{"compound": "Sr2PbO4", "space_group": "Pbam", "method": "PBEsol", "E_f [eV/atom]": -2.14, "expt.": "formation enthalpy -1565 kJ/mol (powder, 298.15 K, isoperibol solution calorimetry in 6M HCl)"}
{"compound": "ordered IrGa0.5Al0.5", "space_group": "P4/mmm", "method": "PBEsol", "bulk resistivity at room temperature [μΩ·cm]": 8.7}
{"compound": "ordered CaCuAs0.5Sb0.5", "space_group": "P-6m2", "system": "biaxially strained by +2.4% in the (10-10) plane", "method": "optB86b-vdW", "near-Fermi-level density of states (DOS, window half-width ≈ 0.2 eV) [states/eV per atom]": 0.192}
{"compound": "Sn4S2Se5Te", "space_group": "P3m1", "method": "rVV10", "remark": "without LO-TO splitting", "ω_max(Γ) [cm-1]": 278}
{"compound": "V5Mo2", "space_group": "I4/mmm", "system": "P = 2.5 GPa", "method": "LDA", "near-Fermi-level density of states (DOS, window half-width ≈ 0.2 eV) [states/eV per atom]": 1.193}
{"compound": "ordered In0.4Ga0.6P0.4As0.6", "space_group": "Imm2", "system": "biaxially strained by -2% in the (001) plane", "method": "HSE06", "remark": "without LO-TO splitting", "ω_max(Γ) [cm-1]": 366}
{"compound": "LaAlTe2", "space_group": "Pm", "method": "HSE06", "computed band gap [eV]": 0.67}
{"compound": "SrCo2As2", "space_group": "I4/mmm", "method": "r2SCAN", "near-Fermi-level density of states (DOS, window half-width ≈ 0.2 eV) [states/eV per atom]": 0.515, "degree of spin polarisation around E_F [%]": 21.09, "maximum site-projected spin moment [μ_B]": 0.738}